* ordered K0.5Li0.5NpTe2 (Cmcm): r²SCAN+rVV10 number of electrons in occupied 3p states per K atom 6.0, DOS-weighted average of E − E_VBM over occupied K 3p states -14.43 eV, number of electrons in occupied 6d states per Np atom 2.0, number of electrons in occupied 5f states per Np atom 4.2, DOS-weighted average of E − E_VBM over occupied Np 5f states -1.00 eV, number of electrons in occupied 5s states per Te atom 1.7
* Ag1 Ir1 Sr6 (P-31c): r²SCAN total magnetic moment per atom 0.03 μ_B/atom
* Cs4KCuO2S (P4/mmm): r²SCAN+rVV10 number of electrons in occupied 5p states per Cs atom 5.9, DOS-weighted average of E − E_VBM over occupied Cs 5p states -9.34 eV, number of electrons in occupied 3p states per K atom 5.9, DOS-weighted average of E − E_VBM over occupied K 3p states -15.14 eV, number of electrons in occupied 3d states per Cu atom 9.5, DOS-weighted average of E − E_VBM over occupied Cu 3d states -1.97 eV
* Ni2CrSe4 (P-1): r²SCAN density of states at the Fermi level 0.38 per eV per atom
* Ba4 Ir1 O6 (R-3c): r²SCAN electric field gradient Vzz at O 10.3 ×10²¹ V/m², electric field gradient asymmetry η at the oxygen nucleus 0.13, size of the O NMR quadrupolar coupling CQ 6.40 MHz, frequency of the uppermost O NQR line 1.91 MHz
* I6 Sr2 Yb1 (P-31m): r²SCAN+rVV10 avg. Bader charge (Sr) 1.54 e, avg. Bader charge (Yb) 1.51 e, avg. Bader charge (I) -0.77 e
* Ag1 Ca1 O2 (C2/m): r²SCAN opaque-surface solar absorptance α_sol 60 %, luminous transmittance of a 10 nm thick film 58 %, spectral width of the hyperbolic regime 0.80 eV, ⟨ε2^inter⟩ (800–2500 nm) 20
* half-Heusler YPtBi: r²SCAN+rVV10 Im ε_inter at ħω = 3 eV 14, Im ε_inter at ħω = 5 eV 9.9
* Ag1 Fe3 Pt4 (P4/mmm): r²SCAN absolute local spin moment on Fe including SOC 3.32 Bohr magnetons, total spin magnetic moment with spin-orbit coupling 10.99 μB per formula unit
* ordered W0.25Mo0.75TeSe (P3m1): r²SCAN+rVV10 mean Bader basin volume V_Bader of W 14.9 Å3, mean Bader basin volume V_Bader of Mo 15.2 Å3, mean Bader basin volume V_Bader of Te 28.8 Å3, mean Bader basin volume V_Bader of Se 25.2 Å3
* Ag1 Bi1 Se2 (R-3m): HSE06 theoretical band gap 1.67 eV [experimental value: Ag1 Bi1 Se2 (P-3m1): band gap = 0.6 eV (at an unstated temperature)]
* V4CoRu5 (P4/mmm): r²SCAN real part of the dielectric function at 633 nm 12, imaginary part of the dielectric function at 633 nm 39